First-principles data

InGaAl10N10As2 [P1] by PBEsol -> volume 12.5 Å³ per atom
monoclinic SnGe3S2Te2 [Cm, #8] by PET-OMat-S (machine-learned potential) -> volume 26.2 Å³ per atom
trigonal NiBa2F6 [P-3m1, #164] by PBEsol -> volume 14.0 Å³ per atom
orthorhombic CuPd6Fe2 [Fmmm, #69] by EAM (force field) -> volume 13.8 Å³ per atom
triclinic LiPtLa2In2Mg2 [P1, #1] by PBEsol -> volume 23.1 Å³ per atom
tetragonal Al4NPAs2 [I-42m, #121] by r2SCAN0 -> volume 18.1 Å³ per atom
orthorhombic Sn2AuNi [Pmmn, #59] by r2SCAN -> volume 20.0 Å³ per atom
orthorhombic Ni7PtCoPd3 [Pmm2, #25] by PBEsol -> volume 12.0 Å³ per atom
SrCaAs2P4 [P1] by PET-OMAD-S (machine-learned potential) -> volume 21.8 Å³ per atom
tetragonal AlIr3V2 [P4/mmm, #123] by SevenNet-0 (machine-learned potential) -> volume 13.9 Å³ per atom
trigonal HgSbP [P3m1, #156] by r2SCAN (remark: doubtful: it relaxed to a cell whose proportions differ from the given one's by over 8%) -> volume 25.5 Å³ per atom
cubic HfCa6Se2S6 [Fm-3m, #225] by PBEsol -> volume 24.3 Å³ per atom
orthorhombic In2ZnSe2S2 [Cmm2, #35] by PET-OMat-S (machine-learned potential) -> volume 26.5 Å³ per atom
orthorhombic Ta3TeS [Cmcm, #63] by r2SCAN+D3(BJ) -> volume 20.7 Å³ per atom
half-Heusler RhTiSb by BEEF-vdW -> volume 19.4 Å³ per atom
hexagonal Pd2La2SiAs [P-6m2, #187] by PBEsol -> volume 21.8 Å³ per atom
hexagonal ZnSnTe2 [P6_3mc, #186] by PET-OMAD-S+D3(BJ) (machine-learned potential) -> volume 30.1 Å³ per atom
monoclinic Ti2TaHfSe8 [C2/m, #12] by r2SCAN+D3(BJ) -> volume 22.7 Å³ per atom
orthorhombic InAl5Rb4 [Imm2, #44] by MACE-MPA-0 (machine-learned potential) -> volume 33.3 Å³ per atom
trigonal Al3Co2 [P-3m1, #164] by PBEsol -> volume 13.3 Å³ per atom
monoclinic Ir6Ti3HfSc4 [Cm, #8] by PBEsol -> volume 17.5 Å³ per atom
rhombohedral AgPt3 [R-3m, #166] by r2SCAN -> volume 15.7 Å³ per atom [experiment: AgPt3 (Pm-3m): volume 14.83 Å³/atom (diffraction)]
tetragonal Zr2Si (dizirconium silicide) [I4/mmm, #139] by PET-MAD-S 1.6 (machine-learned potential) -> volume 19.8 Å³ per atom [experiment: Zr2Si (I4/mcm): volume 19.29 Å³/atom (diffraction)]
Ca2Ag3In2 [C2/m] by PBEsol -> volume 23.2 Å³ per atom